Calculated properties

orthorhombic ordered Sb$_2$S$_{1.5}$Se$_{1.5}$ [Pmn2$_1$] by SevenNet-0+D3(BJ) (machine-learned potential) → mean atomic volume 24.7 Å³ per atom
rhombohedral ordered Mg$_{0.5}$Zn$_{0.5}$O [R3m] by GGA-PBE → mean atomic volume 12.2 Å³ per atom
PbSbAsO6 [P312] by MACE-MPA-0 (machine-learned potential) → mean atomic volume 14.3 Å³ per atom
SbGa2P2As [Imm2] by PET-OMAD-S (machine-learned potential) → mean atomic volume 22.2 Å³ per atom
rhombohedral AsGaPTl [R3m] by DFT-LDA → mean atomic volume 24.4 Å³ per atom
rhombohedral AlBK$_2$O$_6$Zr [R3m] by MACE-MPA-0 (machine-learned potential) → mean atomic volume 14.8 Å³ per atom
monoclinic Ag$_{10}$Cl$_3$IP$_2$S$_8$ [Cm] by GGA-PBEsol → mean atomic volume 21.1 Å³ per atom
monoclinic Co$_2$IrNiSi$_4$ (cobalt iridium nickel silicide) [Pm] by GFN1-xTB (tight binding) → mean atomic volume 13.5 Å³ per atom
rock-salt scandium(III) nitride by GGA-PBEsol → mean atomic volume 11.2 Å³ per atom; vs experimental value: volume 11.39 Å³/atom (diffraction)
Ag2PrSi2 [I4/mmm, tetragonal] by CHGNet 0.3.0 (machine-learned potential) → mean atomic volume 19.7 Å³ per atom; vs experimental value: volume 19.15 Å³/atom (diffraction)
IrO2 [P42/mnm] by SevenNet-l3i5 (machine-learned potential) → mean atomic volume 11.0 Å³ per atom; vs experimental value: volume 10.68 Å³/atom (diffraction)
cubic K$_2$NaAlH$_6$ (potassium sodium aluminum hydride) [Fm$\bar{3}$m] by PBEsol+D3(BJ) → mean atomic volume 12.1 Å³ per atom
YTaO4 [P21/c] by GGA-PBE → mean atomic volume 12.7 Å³ per atom; vs experimental value: YTaO4 (P2/c): volume 12.25 Å³/atom (diffraction)
rhombohedral ordered Cd$_{0.4}$Zn$_{0.6}$S [R3m] by Stillinger-Weber (force field) → mean atomic volume 21.7 Å³ per atom
trigonal Ge$_2$Si$_3$Sn [P3m1] by PET-OMAD-S (machine-learned potential) → mean atomic volume 23.0 Å³ per atom
face-centered cubic aluminium by rSCAN → mean atomic volume 16.0 Å³ per atom; vs experimental value: volume 16.60 Å³/atom (diffraction)